Computed values

When Cd₄S₃O (space group #221) is calculated with DFT (PBEsol), the elastic Debye temperature θ_D is 313.0 K. We ran DFT (PBEsol) on the neutral oxygen vacancy (next to 2 Zr) in ZrTiO₄ (zirconium titanate) (space group #26) (24-atom supercell, elemental reference states) and found that its ΔE_f is 6.38 eV. When CaAl₂Ga₂O₇ (space group #2) is calculated with DFT (PBE) (remark: doubtful), the hole conductivity effective mass (directional harmonic mean) is 1.770 m0. When HfSnO₄ (space group #65) is calculated with DFT (PBEsol), the formation energy from the elements is -2.62 eV per atom. We ran DFT (PBE) on a neutral Sb vacancy in AlSb (space group F-43m) (32-atom cell) (remark: doubtful) and found that its net magnetic moment of the simulation cell (spin only) is 0.333 μ_B and its maximum site-projected spin moment is 0.023 μ_B. We ran DFT (PBE) on the (112̄0) surface of InPb (space group #166) (slab thickness = 7.0 Å) and found that its E_surf is 0.33 J/m². We ran PBE0@PBE on the (100) surface of GaAl₃N₄ (space group #31) (slab thickness = 6.3 Å) and found that its calculated smallest valence-to-conduction band gap at the same k-point is 4.531 eV. Experimentally, Al0.75Ga0.25N (alloy, wurtzite, P63mc) has a band gap of 5.25 eV (film, 300 K, deep-UV photoluminescence). When the (100) surface of SnGeO₄ (space group #119) (slab thickness = 3.9 Å) is calculated with DFT (PBEsol), the E_vac − E_CBM is 5.41 eV. We ran MACE-MPA-0 (machine-learned potential) on the (010) surface of SnGeN₂ (space group #46) (slab thickness = 11.7 Å) and found that its E_surf is 0.72 J/m². We ran r2SCAN+D3(BJ) on a two-dimensional (2D) nanosheet of 1T-tin diselenide (space group #164) (2 monolayers) and found that its ionisation energy is 6.26 eV. When the (112̄0) surface of La₂Ni₂I (space group #187) (slab thickness = 8.1 Å) is calculated with MACE-MPA-0 (machine-learned potential), the E_surf is 0.68 J/m². We ran DFT (PBEsol) on AuInGa (space group F-43m) and found that its unit-cell parameter a is 6.336 angstrom.